First-principles data

1. InScLiCa (space group F-43m, No. 216): optB88-vdW D(E) averaged from about 0.2 eV below to about 0.2 eV above E_F 0.698 states/eV per atom, mean carrier speed at the Fermi energy 3.157 10⁵ m/s
2. Cu2LaGe2 (space group I4/mmm, No. 139): HSE06 hybrid DFT D(E) averaged from about 0.2 eV below to about 0.2 eV above E_F 0.219 states/eV per atom
3. GaAgPt2 (space group P4/mmm, No. 123): LAK D(E) averaged from about 0.2 eV below to about 0.2 eV above E_F 0.227 states/eV per atom, mean carrier speed at the Fermi energy 10.72 10⁵ m/s
4. Mo2Ti2C3 (space group C2/m, No. 12), ε_biax = +2.25% in the (001) plane: SG4 D(E) averaged from about 0.2 eV below to about 0.2 eV above E_F 0.399 states/eV per atom, strain energy 16.72 meV atom⁻¹, avg. in-plane stress (+ = tension) 10.30 GPa
5. Ru5TiSi4 (space group P4/mmm, No. 123): r²SCAN+D3(BJ)-ATM D(E) averaged from about 0.2 eV below to about 0.2 eV above E_F 0.267 states/eV per atom
6. InCu4Sr (space group F-43m, No. 216), in the CaCu4In lattice: LAK D(E) averaged from about 0.2 eV below to about 0.2 eV above E_F 0.416 states/eV per atom
7. T′-lanthanum cuprate, ε_biax = -1% in the (001) plane: HSE06 hybrid DFT D(E) averaged from about 0.2 eV below to about 0.2 eV above E_F 0.083 states/eV per atom
8. Cu2Sc (space group P6/mmm, No. 191): DFT (PBEsol) D(E) averaged from about 0.2 eV below to about 0.2 eV above E_F 0.707 states/eV per atom, mean carrier speed at the Fermi energy 4.300 10⁵ m/s, Drude ħω_p (rms average over x, y and z) 5.535 eV, basal-plane Drude plasma energy ħω_p 6.005 eV, Drude plasma energy ħω_p along the c axis 4.449 eV, ρ_0λ averaged over transport directions 8.586 10⁻¹⁶ Ω m²
9. Ni2BaAs2 (space group I4/mmm, No. 139), in the BaRu2As2 lattice: mBEEF D(E) averaged from about 0.2 eV below to about 0.2 eV above E_F 0.714 states/eV per atom
10. MnP-type tungsten phosphide: DFT (PBEsol) D(E) averaged from about 0.2 eV below to about 0.2 eV above E_F 0.396 states/eV per atom
11. LaAuInGe2 (space group I-4m2), on the lattice of LaAuAgGe2: HSE06 hybrid DFT D(E) averaged from about 0.2 eV below to about 0.2 eV above E_F 0.385 states/eV per atom
12. Fe3Ga (space group Immm): TM D(E) averaged from about 0.2 eV below to about 0.2 eV above E_F 0.554 states/eV per atom, mean carrier speed at the Fermi energy 3.888 10⁵ m/s, spin polarisation in the vicinity of the Fermi level -21.26 %, maximum local spin moment 2.423 μB; vs expt.: Fe3Ga (Fm-3m): ordered moment = 2.5 μB (for Fe)
13. BaFeO3 (space group Pm-3m), -2.25% biaxial strain in the (001) plane: DFT (PBEsol) D(E) averaged from about 0.2 eV below to about 0.2 eV above E_F 0.227 states/eV per atom, spin polarisation in the vicinity of the Fermi level -25.61 %, maximum local spin moment 2.700 μB, strain energy 11.94 meV atom⁻¹, avg. in-plane stress (+ = tension) -7.544 GPa
14. TiTe2 (titanium ditelluride) (space group P63mc, No. 186): rVV10 D(E) averaged from about 0.2 eV below to about 0.2 eV above E_F 0.533 states/eV per atom
15. IrCoLuGe2 (space group I-4m2, No. 119), ε_biax = +1.5% in the (001) plane: DFT-LDA D(E) averaged from about 0.2 eV below to about 0.2 eV above E_F 0.590 states/eV per atom
16. La2PtAu (space group R-3m): r2SCAN meta-GGA D(E) averaged from about 0.2 eV below to about 0.2 eV above E_F 0.600 states/eV per atom, mean carrier speed at the Fermi energy 4.836 10⁵ m/s, Drude ħω_p (rms average over x, y and z) 4.311 eV, basal-plane Drude plasma energy ħω_p 4.297 eV, Drude plasma energy ħω_p along the c axis 4.339 eV, ρ_0λ averaged over transport directions 16.99 10⁻¹⁶ Ω m²